At the r2SCANh level, TlSr₇Ag₈SiO₄(AsO₄)₇ (#8) shows an E_form of -1.8 eV atom⁻¹. According to r2SCAN+rVV10, La₃BiO (#221) has a magnetization M of 0.0 Bohr magnetons per atom. At the r2SCAN level, the (310) surface of YRhMoO₆ (#33) shows an adsorption energy (Ead) of an intact H₂O molecule with the exchange-correlation functional employed of -1.57 eV. According to r2SCAN, ZnGeBr₆ (#15) has a magnetization M of 0.0 Bohr magnetons per atom. At the r2SCAN level, the (310) surface of Hf₄TaC₄N (#87) shows a workfunction of 3.3 eV. At the r2SCAN+rVV10 level, Zr₆TlAl₆C₉Sb₂ (#164) shows a crystal density of 5.99 g/cm3, a formation energy ΔEcp relative to the most competing phases of 67 meV/atom, an E_coh of 6.23 eV atom⁻¹ and a density of states at the Fermi energy of 0.22 per eV per atom. According to r2SCAN+rVV10, NiNbO3 (P-1) has a volume of 11 A^3/atom. According to HSE06, Na₃Ga₃Te₂O₁₂ garnet has a computed VBM–CBM gap of 4.0 eV. According to G0W0@r2SCAN, 2H-SiC (P63mc) has a computed difference between the direct and fundamental G0W0 band gaps without excitonic effects of 1.89 eV. According to HSE06, KNb3Cl8 (P3m1) has a computed direct gap Eg^dir of 1.77 eV. According to HSEsol, Ag15Cd8ZnAlGe7Se32 (P1) has a volume of 26 A^3/atom. At the r2SCAN level, Sr₂FeO₄ (#139) shows an E_form of -2.5 eV atom⁻¹. At the HSE06 level, Ag₂CdGeO₄ (#121) shows a computed VBM–CBM gap of 1.3 eV. According to HSE06, ditantalum pentoxide (Ta₂O₅) (#12) has a computed VBM–CBM gap of 3.9 eV. In the lab, Ta2O5 (phase not stated) shows a band gap of 4.0 eV (n-type). According to r2SCAN, silicon(IV) selenide (SiSe₂) (#217) has an E_form of -0.5 eV atom⁻¹. Experimentally, SiSe2 (Ibam) has a formation enthalpy of -180 kJ/mol (298 K, thermochemical tables). At the r2SCAN level, TaW₄Pt₇ (#5) shows a magnetization M of 0.0 Bohr magnetons per atom. At the r2SCAN+rVV10 level, the (01-11) surface of NaAgSc2O4 (P-3m1) shows a surface energy σ of 1.2 J/m². At the r2SCAN+U level, VP₂O₆ (#15) shows a bulk modulus B of 67 GPa. At the r2SCAN, with faces that a learned potential relaxed and DFT didn't level, Sc₄AlN₂Cl (#194) (face: (0 0 1)) shows an E_form of a 5 nm particle from MLFF-relaxed slabs not re-relaxed in DFT of -1.415 eV atom⁻¹. According to r2SCAN, Ba₄Ce₄O₁₁(O₂) (#6) has a self-trapping energy EST of a hole of 0.68 eV and a self-trapped hole level depth of 1.60 eV. According to r2SCAN, VNiB3 (Pmma) has a magnetization M of 0.0 Bohr magnetons per atom. At the r2SCAN+rVV10 level, Ca₂Y₂Se₅ (#164) shows a bulk modulus B of 37 GPa. At the r2SCAN+rVV10 level, the (201̄) surface of As₂₃Te₂S₂₄Br₂₃ (#1) shows a surface energy σ of 0.2 J/m². At the r2SCAN level, perovskite YGaO₃ shows a magnetization M of 0.0 Bohr magnetons per atom. At the r2SCAN level, barium zinc fluoride (BaZnF₄) (#36) shows a volume of 15 A^3/atom. As measured, BaZnF4 (Cmc21) has a volume of 14.72 Å³/atom (113 K, diffraction). At the r2SCAN level, MnNi₂ (#71) shows a crystal density of 8.38 g/cm3, a formation energy ΔEcp relative to the most competing phases of 105 meV/atom, an E_coh of 4.31 eV atom⁻¹ and a density of states at the Fermi energy of 0.90 per eV per atom. At the r2SCAN level, the (001) surface of La₂NiCu₂ (#12) (non-spin-polarized) shows a surface energy σ of 0.8 J/m². According to r2SCAN, the (213) surface of hafnium dinitride (HfN₂) (#140) has a surface energy σ of 1.9 J/m². At the r2SCAN level, MgCd2O3 (P-3m1) shows a modulus of elasticity in shear of 67 GPa and a Young's modulus of elasticity of 174 GPa. According to r2SCAN, BiHf₇Zr₈O₃₂ (#35) has a volume of 11 A^3/atom. According to HSE06, ZrZnAsN (#59) has a computed VBM–CBM gap of 0.7 eV. According to r2SCAN, BaSrMgMoO₆ (#216) has an E_form of -2.9 eV atom⁻¹.